Simulation summary

r²SCAN+rVV10 gives a nanosheet of germanane (germanium monohydride) (P-3m1, trigonal) (thickness 1 layer) a valence band maximum below the vacuum level of 5.00 eV.

r2SCAN predicts that InGaSe2 (P4/mmm, tetragonal) has a lattice parameter a of 4.025 Å and a cell parameter along the c axis of 5.688 Å.

PBE+D3(BJ) predicts that TaWS4 (P-3m1, trigonal) has an electronic DOS in a window of about ±0.4 eV centered on the Fermi energy of 0.316 states/eV per atom.

PBE gives Al3Ni (111) (Pm-3m, cubic) (8.9 Å thin film) (remark: doubtful) an electronic DOS in a window of about ±0.2 eV centered on the Fermi energy of 0.457 states/eV per atom.

PBE predicts that Pb2HfTiO6 (R3m, rhombohedral) has a volume per atom of 13.6 Å^3/atom.

LDA gives TaGeSi (010) (Fdd2, orthorhombic) (6.5 Å thin film) a surface formation energy of 2.26 J/m2.

PET-OMat-S (machine-learned potential) predicts that a neutral Hf self-interstitial in HfZrCN (R3m, rhombohedral) (pure-element reservoirs, 28-atom supercell) has an E_form of 10.90 eV.

PBEsol predicts that Ni5Pd3Si2Ge6 (Pm, monoclinic) has a ρ_calc of 8.271 g/cm3, a mean nearest-neighbor separation of 2.367 Å, a cell parameter along the c axis of 11.83 Å, a β angle of the conventional unit cell of 90.11 °, a mean interatomic distance between palladium and its 10 nearest neighbouring atoms of 2.622 Å and a mean interatomic distance between nickel and its 10 nearest neighbouring atoms of 2.587 Å.

MACE-MPA-0 (machine-learned potential) gives Mg6ZnCdS8 (P-1) a G_Hill of 40.13 GPa, an E_VRH of 101.3 GPa, a highest zone-center phonon frequency of the computed cell of 305.6 1/cm, an energy of mixing ΔE_mix (reference states: Mg3ZnS4 and Mg3CdS4, both in space group C2/m) of 3.698 meV/atom, a Poisson's ratio (Voigt–Reuss–Hill average) of 0.262 and a longitudinal sound speed in the polycrystalline material of 6.106 km/s.

r2SCAN gives SrAlSi (P-6m2, hexagonal) an E_f of -0.47 eV/atom.

vdW-DF-cx predicts that the (110) surface of rock-salt YBi (Fm-3m) (13.2 Å film) has a surface formation energy of 1.19 J/m2.

PBE predicts that CoMoGe2 (P2_1, monoclinic) has an electronic DOS in a window of about ±0.2 eV centered on the Fermi energy of 0.859 states/eV per atom.

PBE predicts that zinc blende gallium arsenide (110) (14.2 Å thin film) has a calculated energy gap of 0.77 eV. In experiments on bulk GaAs (sphalerite, F-43m), the band gap is 1.43 eV (at Γ).

rev-vdW-DF2 gives vanadium at the W position in WMoTe4 (P-6m2, hexagonal) (site fraction 1/4) a lattice parameter a of 3.545 Å, a cell parameter along the c axis of 13.96 Å, a mean dopant–neighbour distance over the 6 closest atoms of 2.691 Å and a ΔV/V (per-atom volumes) of -0.412 %.

GFN1-xTB (tight binding) gives a neutral S vacancy (site 5 of 8) in NbW2MoS8 (P3m1) (36-atom cell) (remark: doubtful: it relaxed to a cell whose proportions differ from the given one's by over 8%) an electronic DOS in a window of about ±0.4 eV centered on the Fermi energy of 0.304 states/eV per atom.

revPBE+D3(BJ) predicts that a neutral La self-interstitial in La2O3 (lanthanum oxide) (P-3m1, trigonal) ((0001)-oriented, in-plane biaxial strain of -1%, supercell size 30 atoms) (remark: doubtful: the moment doesn't fit the electron count, so bands are partly filled on this k-mesh) has a total spin magnetic moment of the cell of 0.620 μ_B and a largest local spin magnetic moment μ_spin of 0.053 μ_B.

r2SCAN gives Ga at the Ge position (next to 3 Se) in a sheet of Ge3SSeTe (site fraction 1/12) (remark: doubtful: it includes the strain energy of another functional's geometry) a substitution energy E_sub of -0.41 eV.

PBE gives Co6NiRuSi16 (Fm-3m, cubic) (remark: doubtful: it includes the strain energy of another functional's geometry) an energy of mixing ΔE_mix (reference states: Co3NiSi8 and Co3RuSi8, both in space group Pm-3m) of 1.237 meV/atom.

PBEsol predicts that a (101)-oriented surface of Bi2O2Te (bismuth oxytelluride) (I4/mmm, tetragonal) (3.8 Å thin film) has a surface formation energy of 0.44 J/m2.

PBEsol gives Fe substituting for Os in A15 Mo3Os (Pm-3n) (1 in 8) a lattice parameter a of 4.932 Å, a mean dopant–neighbour distance over the 12 closest atoms of 2.729 Å and a ΔV/V (per-atom volumes) of -0.641 %.

PBEsol predicts that Mg3ZnSi2O8 (P-3m1, trigonal) has an E_f of -2.64 eV/atom.

PBE predicts that Zn substituting for Tl in Tl2PdCl4 (P4/mmm) (1 in 8) has a mean dopant–neighbour distance over the 8 closest atoms of 2.884 Å and a ΔV/V (per-atom volumes) of 0.079 %.

PET-OMAD-S (machine-learned potential) gives AlP (aluminum phosphide) (C2/m, monoclinic) a volume per atom of 21.0 Å^3/atom.

LDA predicts that Sn substituting for P in LiPF6 (R-3) (under +3% of biaxial strain in the (0001) plane (on the ordered crystal's own axes), 1 in 4) has a total spin magnetic moment of the cell of 0.995 μ_B and a largest local spin magnetic moment μ_spin of 0.063 μ_B.

GFN1-xTB (tight binding) predicts that AlB3N2P2 (P2_1/m, monoclinic) has an orientationally averaged effective hole mass (harmonic average) of 1.192 m₀ and a highest zone-center phonon frequency of the computed cell of 1133 1/cm.

r2SCAN gives RuAl (ruthenium aluminide) (R-3m, rhombohedral) an electronic DOS in a window of about ±0.4 eV centered on the Fermi energy of 0.722 states/eV per atom.

PBE gives B2 HfCo (Pm-3m) (remark: doubtful) a spin polarisation of the electronic states near the Fermi level of 12.81 %.

r2SCAN predicts that Hf2SnSiO8 (I-4m2) has a lattice parameter a of 6.703 Å and a cell parameter along the c axis of 6.378 Å.

PBE predicts that a neutral As monovacancy (site 2 of 7) in In2Ga5As7 (P1, triclinic) (pure-element reservoirs, 28-atom supercell) (remark: doubtful) has an E_form of 2.66 eV.

PBEsol predicts that Al3In3WO12 (R3, rhombohedral) (remark: doubtful: it includes the strain energy of another functional's geometry) has an E_f of -2.23 eV/atom.

PW91 predicts that β-gallium oxide (100) (12.1 Å thin film) has an electron affinity χ of 5.19 eV. In experiments on it, the electron affinity is 4 eV (single crystal, (100) face, photoemission spectroscopy).

PET-OMat-S (machine-learned potential) gives B at the C position in Hf3CN2 (C2/m, monoclinic) (site fraction 1/5) a substitution energy E_sub of 0.75 eV.